| formula | symmetry | system | theory | volume [Å³/atom] | experiment |
|---|---|---|---|---|---|
| Pb2ZrSnO6 | P4/mmm | - | PET-OMAD-S (machine-learned potential) | 13.9 | - |
| Ti2ZrMoSi4 | C2/m | - | r2SCAN meta-GGA | 15.8 | - |
| FeCoPtNi | Pmmm | ε_biax = +1% in the (001) plane | DFT (PBE) | 12.6 | - |
| PbHgSe2 | P3m1 | - | DFT (PBEsol) | 33.2 | - |
| ZrC | P6_3/mmc | at 10 GPa | DFT (PBE) | 12.4 | ZrC (Fm-3m) at ambient pressure: volume 12.98 Å³/atom (298 K, diffraction) |
| LiAg7 | Fm-3m | - | GFN1-xTB (tight binding) | 18.4 | - |
| Mg2Ge2N3Cl3 | R3 | - | r2SCAN meta-GGA | 15.2 | - |
| RuNi3Si8 | Cmmm | - | PET-OMat-S (machine-learned potential) | 13.8 | - |